When Ca₂MnGa₃ [Cmcm] is calculated with r2SCAN, the volume per atom is 20 Å3/atom.
We ran r2SCAN on Ni₁₅Al₄Ge [P4/mmm] and found that its volume per atom is 11 Å3/atom.
When C36H44 [P-1] is calculated with r2SCAN+rVV10, the volume per atom is 8 Å3/atom. In the lab, it shows a volume of 8.29 Å³/atom (100 K, diffraction).
When MgVPd2 [P4/mmm] is calculated with r2SCAN, the volume per atom is 15 Å3/atom.
When BaCuSn₃ [I4mm] is calculated with r2SCAN, the volume per atom is 27 Å3/atom.
When Cs₄IrO₄ [I4/m] is calculated with r2SCAN+rVV10, the volume per atom is 24 Å3/atom.
When C₁₂H₁₃O₉Rb [P1̄] is calculated with r2SCAN+rVV10, the volume per atom is 9 Å3/atom.
We ran r2SCAN+U on Ra₂MnZrO₆ [Fm3̄m] and found that its volume per atom is 14 Å3/atom.
We ran r2SCAN on Zr₄CoSi [P4/mcc] and found that its volume per atom is 19 Å3/atom.
We ran r2SCAN on Ba₂Pd₃In [R3̄m] and found that its volume per atom is 24 Å3/atom.
When K4BaH6 [Cmcm] is calculated with r2SCAN, the volume per atom is 22 Å3/atom.
When CaZr₂Zn₉ [R3̄m] is calculated with r2SCAN, the volume per atom is 17 Å3/atom.